{"compound": "CoNi7Ge4Si4", "space_group": "Pm", "system": "-2% biaxial strain in the (010) plane", "method": "DFT-PBEsol", "atomic volume [Å³ per atom]": 12.2}
{"compound": "cubic calcium titanium trioxide", "space_group": "Pm-3m", "experiment": "CaTiO3 (Pnma): volume = 11.17 Å³/atom (diffraction)", "method": "MACE-MPA-0+D3(BJ) (machine-learned potential)", "atomic volume [Å³ per atom]": 11.5}
{"compound": "orthorhombic TaCuBr2F", "space_group": "Pmmm", "method": "PET-OMat-S (machine-learned potential)", "atomic volume [Å³ per atom]": 23.2}
{"compound": "trigonal PbCd5SeTe5", "space_group": "P3m1", "method": "DFT-PBE", "atomic volume [Å³ per atom]": 36.9}
{"compound": "cubic GdS (gadolinium monosulfide)", "space_group": "Fm-3m", "method": "DFT-PBEsol", "atomic volume [Å³ per atom]": 21.0}
{"compound": "tetragonal ordered CdS0.5Se0.5", "space_group": "P-4m2", "method": "rev-vdW-DF2", "atomic volume [Å³ per atom]": 27.7}
{"compound": "rhombohedral Li3BiS3", "space_group": "R3c", "system": "at 10 GPa", "method": "MACE-MPA-0 (machine-learned potential)", "atomic volume [Å³ per atom]": 16.0}
{"compound": "HgZn4S5", "space_group": "R3m", "system": "+1% uniaxial strain along [1-100]", "method": "Stillinger-Weber (force field)", "atomic volume [Å³ per atom]": 20.9}
{"compound": "AlB2-type tantalum diboride", "system": "at 2 GPa", "experiment": "TaB2 (P6/mmm) at ambient pressure: volume = 8.98 Å³/atom (diffraction)", "method": "DFT-PBEsol", "atomic volume [Å³ per atom]": 9.0}
{"compound": "cubic BaMnO3 (barium manganese trioxide)", "space_group": "Pm-3m", "experiment": "BaMnO3 (P63/mmc): volume = 13.03 Å³/atom (diffraction)", "method": "PET-OMat-S (machine-learned potential)", "atomic volume [Å³ per atom]": 13.0}
{"compound": "rhombohedral ordered AlP0.5As0.5", "space_group": "R3m", "method": "DFT-PBE", "atomic volume [Å³ per atom]": 22.2}
{"compound": "orthorhombic HfZr3Ti2N6", "space_group": "Amm2", "system": "+1.5% biaxial strain in the (001) plane", "method": "DFT-PBEsol", "atomic volume [Å³ per atom]": 11.3}